wurtzite ZnS(10-10) surface, slab thickness = 9.8 Å
functional: Stillinger-Weber (force field)
surface energy γ: 1.03 J m-2

WTa, slab model of the (100) surface, thickness ≈ 8 Å, Nb substituted for the outermost Ta
functional: PBE
average nearest-neighbor distance ⟨dNN⟩: 2.695 angstrom
distance between the outermost atomic planes: 6.355 angstrom
first-neighbor distance from a substitutional site to the film's host atoms: 2.737 angstrom

GeHf2N4 (space group P21/m)
functional: LAK
remark: doubtful: it includes the strain energy of another functional's geometry
enthalpy of formation: -1.20 eV atom⁻¹

Ta3Nb2 (space group C2/m), (001) surface, 5.1 Å film
functional: LDA
N(E) within ~0.2 eV of EF: 1.077 states/eV per atom

half-Heusler BiPtLu(110) surface, slab thickness = 7.1 Å
functional: MACE-MPA-0 (machine-learned potential)
surface energy γ: 0.92 J m-2

alpha-GeSe, 2D sheet, 3 monolayers
functional: rev-vdW-DF2
VBM depth below vacuum: 4.72 eV
measured: GeSe (orthorhombic layered, Pnma): ionisation energy = 5.48 eV (XPS)

Ag2O3 (space group Fdd2), (010) surface, 12.9 Å film
functional: PBE+D4
conduction band minimum below the vacuum level: 6.43 eV

Ge2Sb2Te5(010) surface (space group No. 8), slab thickness = 12.2 Å
functional: HSE06
VBM depth below vacuum: 4.83 eV